DFT results

formula  space group  case  experimental value  method  remark  result
GeSi3  Pmma  +1% uniaxial strain along [100]  -  SevenNet-l3i5 (machine-learned potential)  -  E(ε) − E(0) 0.789 meV/atom; uniaxial stress σ (positive in tension) 1.189 GPa
ZrMoSi4C6  Pmm2  -  -  r2SCAN  -  average volume per atom 11.7 Å^3/atom
TiGeO4  Cmmm  +1.5% uniaxial strain along [001], other dimensions held  -  r2SCAN  -  average distance from each atom to its closest neighbor 1.921 Å; d_min(O–first shell) 1.913 Å; longest O–X distance (X = first-shell neighbor) 1.991 Å
MgHgZn2S4  R3m  -  -  PBEsol  without LO-TO splitting  maximum zone-center phonon frequency (no LO-TO splitting) 376 1/cm
NbPd2  Immm  -  -  r2SCAN  -  average volume per atom 15.6 Å^3/atom
La3YC8  Immm  -  -  PBEsol  -  formation energy from the elements -0.14 eV/atom
AlN  -  -1.6% biaxial strain in the (11-20) plane  -  MEAM (force field)  -  E(ε) − E(0) 3.406 meV/atom; avg. in-plane stress (+ = tension) -2.689 GPa
ZnAlAsS  R3m  +2% biaxial strain in the (10-10) plane  -  PBEsol  -  lowest q = 0 optical phonon frequency ν_opt (minus sign if imaginary) 70.84 1/cm
Zn2Hg2Se3Te  P3m1  on the lattice of Cd2Hg2Se3Te  -  PBEsol  -  lowest q = 0 optical phonon frequency ν_opt (minus sign if imaginary) 24.73 1/cm
VMoN  Imma  on the lattice of TiMoN  -  HSE06  -  average DOS within approximately ±0.2 eV of the Fermi level 0.351 states/eV per atom
ordered HgS0.75Te0.25  P-4m2  -  -  PET-OMat-S (machine-learned potential)  without LO-TO splitting  maximum zone-center phonon frequency (no LO-TO splitting) 233 1/cm
Rb2IBrF2  Cmcm  -  -  PBEsol  -  formation energy from the elements -1.89 eV/atom
TaVCr4Ga2  I4/mmm  -  -  PBEsol  doubtful  C13 148.8 GPa; C33 276.0 GPa; C44 133.3 GPa; largest local spin magnetic moment μ_spin 1.199 μB; Poisson's ratio νH in the Hill approximation 0.277; longitudinal sound speed in the polycrystalline material 5.726 km s⁻¹
HfTiSi  P4/nmm  -  -  HSE06  doubtful: it includes the strain energy of another functional's geometry  total-energy difference E − E_P-62m 43.29 meV/atom
Sc3InO  Pm-3m  -  -  r2SCAN  without LO-TO splitting  maximum zone-center phonon frequency (no LO-TO splitting) 455 1/cm
SrPtO3  Imma  -2% biaxial strain in the (100) plane  -  r2SCAN  -  E(ε) − E(0) 10.65 meV/atom; avg. in-plane stress (+ = tension) -6.970 GPa
ScAuGe  F-43m  -  -  AM05  -  theoretical band gap Eg 0.31 eV
ordered Ga0.5Al0.5As  P2/m  -  -  PBEsol  -  average volume per atom 23.4 Å^3/atom
Mg4RhPd2Au  R-3m  +2% uniaxial strain along [0001]  -  TM  -  average volume per atom 15.8 Å^3/atom
MgSc3Mn2  P4/mmm  -  -  PBEsol+DMFT  -  maximum long-time d-shell magnetic moment in the paramagnetic phase 1.947 μB; instantaneous d-shell moment (maximum over sites) 2.609 μB; m*/m_band 2.798
Ga2Al2N3As  P3m1  at 20 GPa  -  LDA  -  theoretical band gap Eg 0.00 eV
BaSrIn4O8  Pm  -  -  r2SCAN  -  relative permittivity εr (electronic contribution, averaged over directions) 3.860; zero-frequency electronic refractive index (directional average) 1.965
TaZr3C4  Pm-3m  -  -  r2SCAN+SOC  -  average volume per atom 12.5 Å^3/atom
CaAuZn2Si  I4mm  -  -  GAM  -  lowest q = 0 optical phonon frequency ν_opt (minus sign if imaginary) 82.30 1/cm
Cu2CdSnSe3Te  Cm  -0.5% biaxial strain in the (010) plane  -  r2SCAN0  -  theoretical minimum direct band gap 1.418 eV
ilmenite-type ZnSnO3  R-3  +3.6% uniaxial strain along [0001]  unstrained ZnSnO3 (R-3): band gap = 3.7 eV (powder, optical absorption)  HSE06  -  theoretical band gap Eg 3.34 eV
CsZn4BiAs2  P4/mmm  +1% uniaxial strain along [001]  -  r2SCAN  -  theoretical band gap Eg 0.00 eV
GaAl5N5P  P3m1  -  -  MACE-MPA-0 (machine-learned potential)  -  formation energy from the elements -1.13 eV/atom
VRh3  Pm-3m  +1.5% uniaxial strain along [111]  -  HSE12  -  theoretical band gap Eg 0.00 eV
NaAlO2  I-42d  -  NaAlO2 (Pna21): refractive index = 1.566 (at 589 nm)  PBEsol  -  lowest q = 0 optical phonon frequency ν_opt (minus sign if imaginary) 143.1 1/cm; relative permittivity εr (electronic contribution, averaged over directions) 2.697; zero-frequency electronic refractive index (directional average) 1.642; birefringence (ne − no) 0.029
TiMoSSe3  P3m1  -0.8% biaxial strain in the (0001) plane  -  rVV10  -  average volume per atom 21.0 Å^3/atom
MoCo  P4/mmm  -1% biaxial strain in the (001) plane  -  r2SCAN  without LO-TO splitting  maximum zone-center phonon frequency (no LO-TO splitting) 243 1/cm